Simulation summary

| compound | space group | observed | theory | volume [Å³ per atom] |
|---|---|---|---|---|
| Fe3Ga | Pm-3n | Fe3Ga (Pm-3m): volume = 12.45 Å³/atom (diffraction) | DFT (r2SCAN) | 12.3 |
| La₂Zr₃Zn₂ | R3m | - | DFT (r2SCAN) | 24.8 |